cubic Rb2SiF6 [Fm-3m] / HSE06 / heat of formation: -3.30 eV per atom [expt.: formation enthalpy -2838 kJ/mol (single crystal, 298 K)]
LaYO₃ [Cm, monoclinic] / r2SCAN / energy relative to competing phases: 39 meV/atom / E_coh per atom: 7.05 eV per atom
Rh₂UO₆ [P4₂/mnm, tetragonal] / PBEsol / calculated smallest direct gap: 0.45 eV
KVBr₃ [Pnma, orthorhombic] / r2SCAN / heat of formation: -1.58 eV per atom
KPt₄Ge [Cmcm, orthorhombic] / r2SCAN / density ρ: 12.39 g/cm³ / E_coh per atom: 4.91 eV per atom / total density of states (TDOS) at EF: 0.60 per eV per atom
MnNi3 [R-3m] / r2SCAN / highest magnetic moment on any atom: 3.53 μB / spontaneous magnetization: 1.44 T / absolute DOS spin polarization at EF: 59 % / magnetic energy difference ΔE = E_other − EFM (lowest-energy other order): 52.8 meV per magnetic atom [expt.: MnNi3 (Cu3Au(L1_2) type, ordered, Pm-3m): saturation magnetisation 1.09 T (extrapolated to 0 K, highest reported value); MnNi3 (Cu3Au type, ordered, Pm-3m): ordered moment 3.18 μB (for Mn, 298 K, neutron diffraction)]
Th₃Pt₃Bi₄ [R3m, rhombohedral] / r2SCAN / calculated band-gap energy: 0.13 eV
EuNi4B [P6/mmm] / PBE / average volume per atom: 12.9 Å^3/atom
Li3Al2H8(BH4) [Pnma] / DD-RSH-CAM / calculated band-gap energy: 9.13 eV
CsClO4 [P4/nbm] / r2SCAN / heat of formation: -0.72 eV per atom [expt.: CsClO4 (Pnma): formation enthalpy -443.1 kJ/mol (298.15 K, evaluated thermochemical table)]
EuAc2O4Cl [P4/mmm] / r2SCAN+rVV10 / highest magnetic moment on any atom: 6.05 μB / spontaneous magnetization: 0.00 T / magnetic energy difference ΔE = E_other − EFM (lowest-energy other order): -2 meV per magnetic atom
TlDyTe₄ [P4/nbm, tetragonal] / HSE06 (remark: 4f levels left out) / calculated smallest direct gap: 1.60 eV
YCo₃Zn₂ [P6/mmm, hexagonal] / PBE / total magnetic moment per atom: 0.58 Bohr magnetons per atom
KAuO [I4/mmm, tetragonal] / rev-vdW-DF2 / calculated smallest direct gap: 1.73 eV
Li₃LaSb₂ [P3̄m1, trigonal] / r2SCAN+rVV10 / average volume per atom: 22.9 Å^3/atom
GdB₂C₂ [P4/mbm, tetragonal] / PBE / average volume per atom: 10.5 Å^3/atom
Fe₂SbO₆ [P4̄2₁m, tetragonal] / r2SCAN / highest magnetic moment on any atom: 3.86 μB / spontaneous magnetization: 0.00 T / magnetic energy difference ΔE = E_other − EFM (lowest-energy other order): -85 meV per magnetic atom
Fe(OH)₃ [R3̄, rhombohedral] / r2SCAN+rVV10 / density ρ: 3.33 g/cm³ / energy relative to competing phases: 8 meV/atom / E_coh per atom: 4.22 eV per atom [expt.: Fe(OH)3 (monoclinic, P21/c): density 3120 kg/m³; Fe(OH)3 (phase not stated): cohesive energy 2639.8 kJ/mol (298.15 K, atomisation enthalpy at 298 K)]
La2MnAlO6 [C2/m] / r2SCAN+U / average volume per atom: 11.6 Å^3/atom
ScFeC2 [P4/nmm] / r2SCAN / heat of formation: -0.29 eV per atom
LaMnGeO [P4/nmm, tetragonal] / r2SCAN (remark: the magnetic order is undecided) / total magnetic moment per atom: 0.85 Bohr magnetons per atom
MgCoH3 [Pm-3m] / PBE / K0: 121 GPa
K₂Mn₃S₄ [P2/c, monoclinic] / r2SCAN / density ρ: 2.92 g/cm³ / energy relative to competing phases: -49 meV/atom / E_coh per atom: 3.88 eV per atom [expt.: K2Mn3S4 (orthorhombic): density 2.83 g/cm³ (single crystal, X-ray)]
Li₅SrO₂N [P6₃/mmc, hexagonal] / r2SCAN / heat of formation: -1.47 eV per atom